Simulation summary

WC run on GaPt2Sb (space group No. 31), (001)-plane biaxial strain: +1.2% finished: density of states within about 0.2 eV of the Fermi level = 0.273 states/eV per atom, energy relative to the unstrained cell = 2.710 meV/atom, mean in-plane stress, positive in tension = 2.006 GPa
DFT (PBEsol) run on NaY3S3TeSe (space group P-6) finished: lattice constant a = 9.540 Å, lattice constant c = 4.267 Å, density = 2.925 g/cm³, mean distance to the nearest neighbour = 2.618 Å
DFT (PBE) run on Ca3SeTe2 (space group No. 187) finished: volume = 30.9 Å³ per atom
DFT (PBEsol) run on Fe4O3F5 (space group Amm2), -2.25% uniaxial strain along [010], other dimensions held finished: net moment = 0.04 μB per atom
vdW-DF-cx run on Ta4VCr2N7 (space group C2/m) (remark: doubtful: it includes the strain energy of another functional's geometry) finished: energy of formation = -1.01 eV per atom
DFT (PBEsol) run on titanium orthosilicate (space group No. 3), at 5 GPa finished: volume = 13.6 Å³ per atom
DFT (PBE) run on Mo3Ti3C4Si2 (space group No. 156), (0001)-plane biaxial strain: -0.8% finished: density of states within about 0.4 eV of the Fermi level = 0.495 states/eV per atom
r2SCAN+D3(BJ) run on Mg4NPCl2 (space group No. 119) finished: mean electron mass = 0.27 electron masses
DFT (LDA) run on ordered Cd0.5Zn0.5S (space group No. 160) (remark: without LO-TO splitting) finished: top optical phonon = 351 cm⁻¹
PET-OMat-S (machine-learned potential) run on Sn2Cu3Au3 (space group No. 38) finished: energy of formation = -0.02 eV per atom
mBJ run on Sc2AlN3 (space group Immm) finished: hole mass (harmonic mean over directions) = 0.447 m_e
GFN1-xTB (tight binding) run on Sn2Si5 (space group No. 74) (remark: doubtful: it relaxed to a cell whose proportions differ from the given one's by over 8%) finished: lowest optical phonon at the zone centre (negative if imaginary) = -36.91 cm⁻¹
SCAN run on SnHfPb2O6 (space group No. 225) finished: volume = 13.6 Å³ per atom
DFT (PBE) run on InCuFeCr (space group No. 99), at 8 GPa (remark: not the ground state) finished: density of states within about 0.2 eV of the Fermi level = 0.890 states/eV per atom, mean Fermi velocity = 1.954 10⁵ m/s, spin polarisation near the Fermi level = -3.33 %, largest spin moment on one atom = 2.355 μB
DFT (PBEsol) run on AlGa5N6 (space group No. 146), ε_[0001] = -1%, uniaxial finished: volume = 11.2 Å³ per atom
DFT (PBE) run on magnesium metavanadate (space group No. 12), ε_[100] = +1.6%, uniaxial finished: hole mass (harmonic mean over directions) = 3.275 m_e
PBE+D3(BJ) run on GeSbSe (space group No. 52), +1.5% biaxial strain in (001), no Poisson relaxation finished: energy relative to the unstrained cell = 3.113 meV/atom, mean in-plane stress, positive in tension = 1.183 GPa
DFT (PBE) run on tin disulfide, 2D sheet finished: ionization potential = 6.81 eV
DFT (PBE) run on Ni5FeO6 (space group No. 12), (001)-plane biaxial strain: +1% (remark: not the ground state; doubtful) finished: net moment = 1.16 μB per atom
DFT (r2SCAN) run on HfTiCN (space group No. 160), ε_[0001] = +1.5%, uniaxial finished: computed band gap = 0.00 eV
DFT (PBEsol) run on Al3P2As (space group Imm2), -0.75% uniaxial strain along [001] finished: lattice constant a = 3.928 Å, lattice constant b = 11.78 Å, lattice constant c = 5.496 Å, density = 2.844 g/cm³, mean distance to the nearest neighbour = 2.380 Å, shortest distance from P to its first shell of neighbours = 2.368 Å
PBE+U run on Sn3NiRbO8 (space group No. 8) finished: volume = 13.8 Å³ per atom
DFT (PBE) run on Sc2CO (space group No. 187) finished: density of states within about 0.2 eV of the Fermi level = 0.067 states/eV per atom
MACE-MPA-0 (machine-learned potential) run on Al8P7N (space group No. 160) (remark: without LO-TO splitting) finished: top optical phonon = 674 cm⁻¹
DFT (LDA) run on hcp technetium (space group No. 194) finished: volume = 13.7 Å³ per atom [observed: volume 14.30 Å³/atom (diffraction)]
DFT (r2SCAN) run on Na3SbS4 (space group I-43m), at 2 GPa finished: mean electron mass = 0.87 electron masses
rSCAN run on FeSbO4 (space group Cmmm), +1.2% uniaxial strain along [010] finished: net moment = 0.00 μB per atom
rVV10 run on MoNb (space group No. 65) finished: volume = 17.3 Å³ per atom
MS2 run on BiCuOTe (space group No. 129), (001)-plane biaxial strain: -1% finished: volume = 18.8 Å³ per atom
DFT (LDA) run on ZrCdAu6Se6 (space group No. 146), (0001)-plane biaxial strain: +1.5% finished: computed smallest direct gap = 0.706 eV
DFT (PBE) run on CuLuSSe (space group No. 109) finished: energy of formation = -1.10 eV per atom
revTPSS run on ordered W0.75Mo0.25S1.75Te0.25, 2D sheet finished: mean electron mass = 0.37 electron masses